LDA run on rhombohedral ZnCdGe2O6 (R3) (remark: doubtful: it includes the strain energy of another functional's geometry) finished: ΔH_f = -1.8 eV/atom
GAM run on monoclinic BaCaRu3O10 (Cm) finished: electronic DOS in a window of about ±0.4 eV centered on the Fermi energy = 0.487 states/eV per atom, degree of spin polarisation around E_F = 5.67 %, largest local spin magnetic moment μ_spin = 0.811 μB
PET-OMat-S+D3(BJ) (machine-learned potential) run on rhombohedral InAlSb2 (R3m), Zn_Al (site 2 of 2), 1 out of 8 finished: energy of substitution = 0.3 eV
optB88-vdW run on CoPt3 (Pm-3m), (111) surface, 11.1 Å film (remark: doubtful: it includes the strain energy of another functional's geometry) finished: specific surface energy = 2.0 J m-2
r2SCAN+rVV10 run on rhombohedral Y7FeI12 (R-3), Sc_Y (6-fold site), 1 out of 14 finished: total spin moment per cell = 2 μB, largest local spin magnetic moment μ_spin = 0.899 μB
HSE06 run on PdNi3 (C2/m), (010) surface, 3.9 Å film (remark: doubtful: the cells may be in different spin or electronic states, so their differences needn't come from the stated change) finished: electronic DOS in a window of about ±0.2 eV centered on the Fermi energy = 0.260 states/eV per atom, degree of spin polarisation around E_F = -3.32 %, largest local spin magnetic moment μ_spin = 1.352 μB
SevenNet-l3i5 (machine-learned potential) run on tetragonal RhCo2Ni(100) slab (I4/mmm), 5.4-Å-thick slab finished: specific surface energy = 2.4 J m-2
rev-vdW-DF2 run on B3PN2 (Cmcm) (remark: doubtful: the cell and its end members may not have kept one structure) finished: enthalpy of mixing ΔH_mix from the P63/mmc end members BN and BP = 257.6 meV/atom
PBEsol run on tetragonal La4AlInO (I4mm) finished: ΔH_f = -1.0 eV/atom
r2SCAN run on monoclinic WIr3Co2(110) slab (C2/m), 10.1-Å-thick slab finished: calculated band gap = 0.0 eV
PBEsol run on rhombohedral Cs2K2CdP2 (R-3m), neutral K_Cs, 49-atom supercell finished: calculated largest eigenvalue gap in the neighborhood of the Fermi level = 0.749 eV, calculated ε(lowest unoccupied) − ε(highest occupied) = 0.749 eV
r2SCAN run on trigonal Sn2Ge3C(11-20) slab (P3m1), 7.9-Å-thick slab finished: conduction band minimum below the vacuum level = 4.3 eV
HSE06 run on Hf3ZrNb2N6 (P-6m2) finished: electronic DOS in a window of about ±0.4 eV centered on the Fermi energy = 0.270 states/eV per atom
r2SCAN run on brownmillerite Ca2Al2O5, C_Al (4-fold site), 1 out of 8 finished: total spin moment per cell = 1 μB, largest local spin magnetic moment μ_spin = 0.246 μB
LDA run on cubic NbGe(001) slab (P2_13), 12.7-Å-thick slab (remark: doubtful: it includes the strain energy of another functional's geometry) finished: specific surface energy = 2.0 J m-2
OFR2 run on orthorhombic Ba2Ir3AgSn4 (C222), Bi_Sn (site 1 of 3), 1 out of 12 finished: electronic DOS in a window of about ±0.4 eV centered on the Fermi energy = 0.669 states/eV per atom
r2SCAN+SOC run on tetragonal Pd2Au (I4/mmm), Cd_Au, 1 out of 9 (remark: doubtful: it includes the strain energy of another functional's geometry) finished: energy of substitution = -1.0 eV
HSE06+D3(BJ) run on orthorhombic Zr2WMoS8 (Pmm2), Se_S (next to 2 Mo and 1 Zr), 1 out of 16 finished: energy of substitution = 0.3 eV
PBEsol run on beta-PbO2 (P4_2/mnm), H_O, 1 out of 16 finished: calculated ε(lowest unoccupied) − ε(highest occupied) = 0.000 eV
PBEsol run on orthorhombic Ti3V (Cmcm) finished: electronic DOS in a window of about ±0.2 eV centered on the Fermi energy = 1.243 states/eV per atom
PBEsol run on monoclinic Sr3Zn8Ga3 (C2/m), neutral B_i, 28-atom supercell finished: electronic DOS in a window of about ±0.4 eV centered on the Fermi energy = 0.413 states/eV per atom
PBEsol run on orthorhombic Mn2Fe2PdNi5 (Pmmm) finished: ΔH_f = 0.0 eV/atom
HSE06 run on orthorhombic MoSi2(001) slab (Pnma), 4.2-Å-thick slab (remark: doubtful: it includes the strain energy of another functional's geometry) finished: specific surface energy = 2.8 J m-2
r2SCAN+rVV10 run on Sr2MnGe2O7 melilite, neutral V_O (site 3 of 3), 48-atom cell, chemical potentials of the pure elements (remark: doubtful: it includes the strain energy of another functional's geometry) finished: formation enthalpy = 3.8 eV
HISS run on fluorite PaO2(110) slab, 3.8-Å-thick slab finished: electronic DOS in a window of about ±0.2 eV centered on the Fermi energy = 0.696 states/eV per atom
PBEsol run on tetragonal Pt5Al(110) slab (P4/mmm), 9.8-Å-thick slab finished: electronic DOS in a window of about ±0.2 eV centered on the Fermi energy = 1.066 states/eV per atom
HSE06 run on hexagonal CaY3(0001) slab (P6_3/mmc), 11.4-Å-thick slab finished: calculated band gap = 0.0 eV
PBEsol run on rhombohedral NaInSe2(11-20) slab (R-3m), 4.0-Å-thick slab finished: ionization energy = 5.6 eV
PBEsol run on tetragonal RbCo2Se2(101) slab (I4/mmm), 7.4-Å-thick slab finished: vacuum work function = 3.4 eV
PBEsol+DMFT run on hexagonal Mn3Fe3Ge2 (P-6m2) finished: maximum PM-phase persistent d-shell moment = 2.727 μB, largest instantaneous d-electron local moment = 3.140 μB
HSE06 run on rhombohedral ScGeBiTe4 (R3m), 2D sheet, 1 monolayer (remark: doubtful) finished: ionization energy = 6.2 eV
HSE06+D3 run on Sb2SeTe2 (C2/m) finished: cell volume per atom = 30 Å³ per atom [expt.: Sb2SeTe2 (R-3m): volume 30.32 Å³/atom (302 K, diffraction)]